DFT results

1. wurtzite InP: PBE elastic constant C33 118.7 GPa, elastic constant C44 25.86 GPa, Poisson's ratio (Hill average) 0.279, Vickers hardness (empirical estimate) 4.655 GPa, longitudinal speed of sound in a polycrystal 4.688 km/s, transverse speed of sound in a polycrystal 2.596 km/s; vs observed: InP (F-43m): Poisson's ratio 0.36, Knoop hardness 4.51 GPa, longitudinal speed of sound 5.16 km/s; InP (zincblende, F-43m): transverse speed of sound 3.103 km/s (300 K, one of two shear modes)